Computed values

| formula | symmetry | case | theory | remark | result | expt. |
|---|---|---|---|---|---|---|
| Hg2Mg4S3Se3 | P3m1 | - | PBEsol+D3 | - | electron effective mass m* 0.11 m0 | - |
| AgYSSe | R3m | on the lattice of NaYSSe | MACE-MPA-0 (machine-learned potential) | without LO-TO splitting | maximum zone-center phonon frequency (no LO-TO splitting) 218 cm-1 | - |
| MgTe | R3m | - | HSE06 hybrid DFT | - | calculated direct band gap 3.269 eV | MgTe (F-43m): band gap 3.5 eV (quoted in the Experimental column of Table 1) |
| Sn$_2$AlMgBa | I$\bar{4}$m2, #119 | - | SevenNet-0 (machine-learned potential) | - | heat of formation -0.44 eV/atom | - |
| Al$_2$Ru | Fm$\bar{3}$m, #225 | - | HSE06 hybrid DFT | without LO-TO splitting | maximum zone-center phonon frequency (no LO-TO splitting) 330 cm-1 | - |
| Zn$_4$PbSeTe$_4$ | R3m, #160 | - | DFT (PBEsol) | - | electron effective mass m* 0.63 m0 | - |
| ordered In$_{0.5}$Ga$_{0.5}$O | C2/c, #15 | - | DFT (PBEsol) | - | mass density 5.412 g/cm3; average nearest-neighbour interatomic distance 2.000 angstrom; unit-cell parameter a 7.670 angstrom; length of lattice vector b 7.531 angstrom; cell length c 5.274 angstrom; interaxial angle β in the conventional cell 119.3 degrees | - |
| RbPtO6I | P312 | - | WC | - | volume per atom 16.8 Å³/atom | - |
| ordered Hf$_{0.5}$Zr$_{0.5}$Ag | P4mm, #99 | - | MACE-MPA-0 (machine-learned potential) | doubtful: it relaxed to a cell whose proportions differ from the given one's by over 8% | volume per atom 19.8 Å³/atom | - |
| TaYBa$_2$O$_6$ | C2/m, #12 | - | SCAN | - | calculated direct band gap 4.086 eV | TaYBa2O6 (Fm-3m): band gap 4.6 eV (powder, diffuse reflectance) |
| CaAgRbH$_4$ | I4mm, #107 | same cell size and shape as RbKCaH$_4$ | HSE06 hybrid DFT | - | calculated E$_g$ 2.78 eV | - |
| KCsSe | P4/nmm, #129 | - | HSE06 hybrid DFT | - | mass density 3.434 g/cm3; average nearest-neighbour interatomic distance 3.377 angstrom; unit-cell parameter a 5.307 angstrom; cell length c 8.617 angstrom; average distance from the Se site to its 9 nearest neighbors 3.605 angstrom | - |
| AlCuPtIr | Pmmm, #47 | - | SCAN | - | density of electronic states g(E) within roughly 0.2 eV on either side of the Fermi level 0.442 states/eV per atom; mean magnitude of the group velocity on the Fermi surface 4.030 10⁵ m/s | - |
| beta-cristobalite SiO$_2$ | I$\bar{4}$2d, #122 | +3% isotropic strain within the (110) plane | DFT (PBEsol) | - | volume per atom 16.0 Å³/atom | unstrained SiO2 (P3221): volume 13.03 Å³/atom (diffraction) |
| PdAgTi$_4$Zr$_6$ | I4/mmm, #139 | - | PET-MAD-S 1.6 (machine-learned potential) | - | volume per atom 20.1 Å³/atom | - |
| ZnRuLa$_4$ | Cmmm, #65 | - | r2SCAN meta-GGA | - | volume per atom 35.3 Å³/atom | - |